Simulation summary

MnSe (manganese selenide) [Fm-3m] (under 3 GPa pressure) was studied in SevenNet-0 (machine-learned potential), where its volume per atom equals 19 Å^3/atom. Measurements on MnSe (P63mc) at ambient pressure find a volume of 24.70 Å³/atom (diffraction).

SnSi2O6 [C222] (under 2 GPa pressure) was studied in rigid-ion Morse (force field), where its volume per atom equals 16 Å^3/atom.